DFT results

Ag4Ge2S4TeSe in Cm, +2% biaxial strain in the (001) plane / HSE06 / computed band gap: 1.4 eV
InAu6Ti in C2/m / PBEsol / energy of formation: -0.3 eV/atom
Ag4InSn2Sb in I4/mmm / vdW-DF2 / energy of formation: 0.1 eV/atom
TiCo2Al in P4/mmm / LAK (remark: doubtful: it includes the strain energy of another functional's geometry) / energy of formation: -0.3 eV/atom; vs experimental value: TiCo2Al (Fm-3m): formation enthalpy = -220 kJ/mol (powder, 298 K, high-temperature direct synthesis calorimetry)